Sr3P4(010) slab (space group Fdd2), 4.3 Å film
functional: DFT-r2SCAN
E_vac − E_CBM: 1.67 eV

α-germanium(II) selenide, sheet, 1 layer
functional: rev-vdW-DF2
E_vac − E_CBM: 3.54 eV
experiment: GeSe (Pnma): electron affinity = 4.27 eV (ionisation energy less the band gap)

cubic zinc telluride(110) slab, 19.7 Å film
functional: DFT-PBEsol
E_vac − E_CBM: 3.85 eV
experiment: ZnTe (F-43m): electron affinity = 3.5 eV (approximate value)

InGa3AsPSb2 (space group Cm), (010) surface, 10.5 Å film
functional: DFT-r2SCAN
E_vac − E_CBM: 4.05 eV

stibnite diantimony trisulfide, sheet, 1 layer
functional: PBE+D3(BJ)
E_vac − E_CBM: 4.20 eV

hexagonal cadmium(II) telluride(10-10) slab, 12.1 Å film
functional: DFT-PBEsol
E_vac − E_CBM: 4.09 eV
experiment: CdTe (zinc blende, F-43m): electron affinity = 4.28 eV (300 K)

rutile titanium(IV) oxide(110) slab (space group P4_2/mnm), 6.4 Å film
functional: DFT-PBEsol
E_vac − E_CBM: 5.08 eV
experiment: TiO2 (rutile, P42/mnm): electron affinity = 4 eV

ZrSSe (space group P-3m1), sheet, 2 layers
functional: rSCAN
E_vac − E_CBM: 5.28 eV

diniobium pentoxide (Nb2O5) (space group P2_1/m), sheet, 1 layer
functional: optB88-vdW
E_vac − E_CBM: 6.90 eV
experiment: Nb2O5 (phase not stated): electron affinity = 4.25 eV

AlOF (space group Pmmn), sheet, 1 layer
functional: PBE0@PBE
E_vac − E_CBM: 1.40 eV

tiemannite (mercury(II) selenide), (110) surface plane, 8.7 Å film
functional: DFT (LDA)
E_vac − E_CBM: 4.84 eV

ordered AlTe0.5Se0.5 (space group R3m), sheet, 4 layers
functional: r2SCAN+D3(BJ)
remark: doubtful
E_vac − E_CBM: 4.25 eV

lanthanum copper oxyselenide (LaCuOSe) (space group P4/nmm), (100) surface plane, 6.0 Å film
functional: LAK
E_vac − E_CBM: 2.17 eV

Li2GaAlO4 (space group C2/m), (010) surface, 5.8 Å film
functional: DFT-PBE
E_vac − E_CBM: 3.17 eV

CdGeBr2Cl4, sheet
functional: optB88-vdW
E_vac − E_CBM: 5.26 eV

lead(II) metavanadate (PbV2O6) (space group C2/m), sheet, 1 layer
functional: rev-vdW-DF2
E_vac − E_CBM: 5.51 eV